AM05 gives orthorhombic GeS2 (Fdd2) (remark: it relaxed far from the starting structure) a unit cell dimension a of 10.854 Å, a lattice constant b of 22.795 Å and a lattice parameter c of 8.430 Å. Measurements on it find a = 11.66, b = 22.34, c = 6.86 Å (diffraction, on the paper's own axes).

OFR2 predicts that C15 TaV2 (Fd-3m) has a modulus of elasticity in shear (isotropic) of 34.0 GPa, an isotropic modulus of elasticity E of 96.7 GPa, a ν (polycrystalline) of 0.424, a C11 of 268 GPa, a C12 of 184 GPa and a C13 of 184 GPa. In experiments on TaV2 (Fd-3m), the shear modulus is 47.8 GPa (10 K, resonant ultrasound spectroscopy) and the Poisson's ratio is 0.375 (300 K, resonant ultrasound spectroscopy). In experiments on TaV2 (alloy, Im-3m), the Young's modulus is 143.8 GPa (295 K, resonant ultrasound spectroscopy).